Computed values

At the PET-OMAD-S (machine-learned potential) level, ordered Ge₀.₇₅Si₀.₂₅ (space group P4̄m2, #115) shows a K0 of 70 GPa.

At the DFT-PBE level, PtCu₂ (space group P3̄m1, #164) shows a formation energy of -0.11 eV atom⁻¹.

According to SevenNet-l3i5+D3(BJ) (machine-learned potential), LaOBiSe2 (space group P4/nmm) has a volume of 24.5 Å³/atom.

At the SevenNet-l3i5 (machine-learned potential) level, SnGe3Si8 (space group P3m1) (+2% uniaxial strain along [0001]) shows a volume of 22.5 Å³/atom.

At the rev-vdW-DF2 level, ordered MoReS₀.₅Se₃.₅ (space group P3m1, #156) shows a volume of 19.8 Å³/atom.

According to Tersoff (force field), ordered Si₀.₅Ge₀.₅ (space group P3̄m1, #164) (remark: without LO-TO splitting) has a highest-frequency Γ mode without LO–TO splitting of 507 cm^-1. When Si0.5Ge0.5 (diamond-type random alloy, Fd-3m) is measured, the highest zone-centre phonon is 490 cm⁻¹ (film, 300 K, Raman scattering).

At the PBE+D3(BJ) level, Ba2CdSnH8 (space group P4mm) (-2% biaxial strain in the (001) plane) shows a lattice parameter a of 4.060 angstrom, a c-axis length of 10.38 angstrom, a ρ of 4.990 g/cm³, a mean nearest-neighbor separation of 2.190 angstrom, a min. Ba–1NN distance of 2.544 angstrom and a d_max from Ba to its first coordination shell of 2.997 angstrom.

According to DFT-PBEsol, ordered ZnTe₀.₂₅Se₀.₇₅ (space group R3m, #160) has a formation energy of -0.58 eV atom⁻¹.

According to HSE03, Li₂MnF₆ (space group P3̄1m, #162) has a largest atomic spin magnetic moment of 2.868 μ_B.

At the revPBE level, InGaSbAs (space group R3m) shows a DOS at the Fermi level of 0.095 states/eV per atom.

At the DFT-r2SCAN level, KInP₂S₇ (space group C2, #5) (+1.5% biaxial strain in the (010) plane) shows a d_max from P to its first coordination shell of 2.159 angstrom and an εzz (z normal to the (010) plane) of -0.659 %.

According to revPBE+D3(BJ), LaKO₂ (space group R3̄m, #166) (at 10 GPa) has a volume of 19.6 Å³/atom. In the lab, LaKO2 (R-3m) at ambient pressure shows a volume of 18.49 Å³/atom (diffraction).

According to r²SCAN+D4, LiOH (space group P4/nmm, #129) (+2% biaxial strain in the (001) plane) has a directionally averaged hole effective mass (harmonic mean) of 1.907 m₀, an elastic strain energy of 1.400 meV per atom and an average in-plane stress (tensile positive) of 1.513 GPa.

According to DFT-PBEsol, TaWCN (space group R3m, #160) has a ρ of 15.20 g/cm³, a mean nearest-neighbor separation of 2.136 angstrom, a lattice parameter a of 3.118 angstrom, a c-axis length of 15.22 angstrom and an average W-site bond length (6 nearest neighbors) of 2.220 angstrom.

At the LAK level, CuO (space group P4₂/mmc, #131) (+2.4% uniaxial strain along [001], other dimensions held) shows a density of electronic states g(E) within roughly 0.2 eV on either side of the Fermi level of 0.554 states/eV per atom, an average band velocity magnitude at EF of 2.952 10⁵ m/s, an elastic strain energy of 6.070 meV per atom and a σ (uniaxial, tension positive) of 7.927 GPa.

According to DFT-HSE06, Cs₄TiGeCl₁₂ (space group R3̄m, #166) has a calculated min. direct gap of 3.671 eV.

According to DFT-PBE, ordered Ba₀.₅Sr₀.₅ZrO₃ (space group Pmm2, #25) has a volume of 14.9 Å³/atom.

According to DFT-PBEsol, Cr₃Ru₃P₂ (space group Pm, #6) has a volume of 12.4 Å³/atom.

According to revPBE, CrWN2 (space group P-6m2) (-1.5% biaxial strain in the (0001) plane, other dimensions held) has a magnetization M of 0.20 μB/atom.

At the DFT (LDA) level, FeNbSe₄ (space group Cm, #8) (-0.5% biaxial strain in the (100) plane) shows a calculated Eg of 0.00 eV.

At the DFT-PBE level, ZrSi₅N₈ (space group R3̄m, #166) shows a formation energy of -0.75 eV atom⁻¹.

According to DFT-r2SCAN, Pb₂SnZr₃O₉ (space group P3̄m1, #164) has a volume of 14.5 Å³/atom.

At the GFN1-xTB (tight binding) level, CuPt-ordered InGaP2 (space group R3m) shows a volume of 24.1 Å³/atom.

According to PET-OMat-S (machine-learned potential), L10 FePt (remark: without LO-TO splitting) has a highest-frequency Γ mode without LO–TO splitting of 242 cm^-1.

At the DFT-PBEsol level, CdMnSe₂ (space group Cm, #8) shows a largest atomic spin magnetic moment of 4.140 μ_B.

According to r²SCAN+rVV10, wurtzite InSb (space group P6₃mc, #186) has a K0 of 45 GPa. In experiments on InSb (zincblende, F-43m), the bulk modulus is 47 GPa.

At the DFT-r2SCAN level, KNbO3 (space group C2/m) shows a volume of 15.8 Å³/atom. Measurements on KNbO3 (P4mm) find a volume of 12.98 Å³/atom (diffraction).

According to MACE-MPA-0 (machine-learned potential), VWC (space group Pmn2₁, #31) (-1.6% uniaxial strain along [100]) has an elastic strain energy of 3.222 meV per atom and a σ (uniaxial, tension positive) of -5.352 GPa.

According to DFT-PBEsol, a 2D sheet of P (+1.6% uniaxial strain along a shortest lattice vector, other dimensions held) has an elastic strain energy of 2.889 meV per atom and an in-plane uniaxial stress (+ tensile, − compressive) of 1.628 N/m.

According to PET-MAD-S 1.6 (machine-learned potential), Sc₂BN₃ (space group P4/mmm, #123) has a formation energy of -0.87 eV atom⁻¹.

According to DFT-PBEsol, LuCu₂Tl (space group Fm3̄m, #225) has a formation energy of -0.20 eV atom⁻¹.

According to B3LYP, SrMnBi₂ (space group I4̄m2, #119) (+0.75% uniaxial strain along [110]) (remark: doubtful: the step to a band edge, which was taken from another method's bands, may not hold here) has a calculated Eg of 1.03 eV.